DFT results

Within r2SCAN+rVV10, Mg4HgS5 (P-3m1, No. 164) is found to have a formation energy of -1.4 eV per atom. CsInBr4 (I41/a, No. 88) was studied in r2SCAN+rVV10, where its formation energy equals -1.4 eV per atom. Within r2SCAN+rVV10, Cs3RbSrCl6 (R-3c, No. 167) is found to have a magnetic moment of 0.0 μB per atom. TlNbF6 (R-3, No. 148) was studied in r2SCAN+rVV10, where its calculated least direct gap equals 4.22 eV. Within DFT-HSE06, Na2ThN2 (P-3m1) is found to have a calculated band gap of 2.8 eV. Measurements on C6H6O4N2S (Cc) find a volume of 10.65 Å³/atom (291 K, diffraction). C6H6O4N2S (Cc, No. 9) was studied in r2SCAN+D4, where its volume equals 10 Å³ per atom. titanium borate (C2/c, No. 15) was studied in DFT-PBE, where its magnetic moment equals 0.0 μB per atom. Within r2SCAN+rVV10, CsAlCl4 (Pnma) is found to have a formation energy of -2.1 eV per atom. Within r2SCAN linear response, V2OTe2 (I4/mmm) is found to have a magnon bandwidth by linear response of 439 meV, a Curie-Weiss temperature by linear response of -710 K and a mean-field Néel temperature by linear response of 1132 K. Within r2SCAN+U+rVV10, Tl2MoCl5 (I4/mcm) is found to have a volume of 27 Å³ per atom. Within r2SCAN+rVV10, InAlS2 (I4/mcm, No. 140) is found to have an energy to give off solid S of 1.77 eV per S atom and a mass that the first step gives off as S of 7.8 %. Within r2SCAN+U, BeCo2OF4 (I41/amd) is found to have a largest atomic moment of 2.60 μB, a magnetisation of 0.00 T and a lead of parallel spins over the best other order of -15 meV per magnetic atom. Experiment gives SrRh2 (Fd-3m) a density of 8.605 g/cm³ (Cu2Mg type (C15)). SrRh2 (Fd-3m, No. 227) was studied in DFT-r2SCAN, where its density equals 8.56 g/cm³, its cohesive energy equals 4.50 eV/atom and its states at Fermi level equals 0.78 per eV per atom. Experimentally, SnSe2 (P-3m1) has a volume of 25.64 Å³/atom (diffraction). Within optB86b-vdW, 4H-tin diselenide (P63mc, No. 186) is found to have a volume of 26 Å³ per atom. Within r2SCAN+rVV10 with independent particles and HSE06's gap, at long wavelengths, KCaBi (P4/nmm, No. 129) (gap: HSE06, wavelength: 589, thickness: 500) is found to have a long-wave refractive index by independent particles of 2.64 and a long-wave birefringence by independent particles of 0.050. V4WGaC4 (P-6m2) was studied in DFT-r2SCAN, where its volume equals 10 Å³ per atom. Within DFT-r2SCAN, KNaZnO2 (C2/c) is found to have a formation energy of -1.5 eV per atom. RbClF4 (I4/mcm) was studied in DFT-HSE06, where its calculated band gap equals 5.5 eV. Within r2SCAN+rVV10, PtICl (Pc) is found to have a volume of 27 Å³ per atom. Within DFT-r2SCAN, BaPtBi (P-6m2, No. 187) is found to have a formation energy of -0.9 eV per atom. Within DFT-HSE06, HgTi2N2Cl4 (C2/c, No. 15) is found to have a calculated least direct gap of 1.59 eV. Within r2SCAN+rVV10, KCoO2 (P41212, No. 92) is found to have a formation energy of -1.5 eV per atom. KInSn2 (I-42d, No. 122) was studied in DFT-r2SCAN, where its calculated band gap equals 0.5 eV. EuOs3Si3 (I4/mmm) was studied in DFT-r2SCAN, where its formation energy equals -0.5 eV per atom.